r²SCAN predicts that the sodium indium aluminum sulfide Na2InAlS4 (I-4) has a ρ of 2.683 g/cm³, a ⟨dNN⟩ of 2.414 angstrom, a lattice parameter a of 6.378 angstrom, a length of lattice vector c of 9.614 angstrom and an average distance from S to its 4 nearest neighbors of 2.570 angstrom.
SevenNet-0+D3(BJ) (machine-learned potential) predicts that Ga4PAsSb2 (Pmm2) (+1.5% uniaxial strain along [010]) has an E_strained − E_unstrained of 0.907 meV/atom and a uniaxial stress σ (positive in tension) of 0.776 GPa.
HSE gives ScIrGa2 (Cmcm) (at 4.5 GPa) a V/N of 16.3 Å3/atom.
r²SCAN gives the calcium lead sulfide CaPbS2 (R-3m) a calculated VBM–CBM gap of 2.15 eV.
r²SCAN predicts that CaMnS2O8 (C2/m) has a V/N of 12.9 Å3/atom.
HSE gives the scandium gallium oxide Sc3GaO6 (Cmc2_1) (at a pressure of 12 GPa) a calculated lowest direct bandgap of 5.990 eV.
HSE gives the Ca-Y-Ni compound CaYNi2 (P4/mmm) a bulk modulus of 57 GPa.
PET-OMat-S (machine-learned potential) gives CaPb4Se3S2 (Cm) a V/N of 28.2 Å3/atom.
r²SCAN0 predicts that Zr2Te3SeCl4 (Cm) has a V/N of 30.1 Å3/atom.
HSE predicts that the zinc hafnium oxide Zn6HfO8 (Fm-3m) (remark: without LO-TO splitting) has a top zone-centre optical mode of 665 cm-1.
HISS predicts that the nickel boride Ni2B (I4/mcm) (uniaxial strain ε = +2.4% along [001]) has a lowest zone-center optical phonon frequency (negative if imaginary) of 121.0 cm-1.
HSE predicts that the magnesium zinc sulfide MgZn3S4 (P-43m) (biaxially strained by -3% in the (001) plane) has a calculated lowest direct bandgap of 3.605 eV. In experiments on Zn0.75Mg0.25S (alloy, P63mc), the band gap is 3.95 eV (film, 300 K, optical transmission).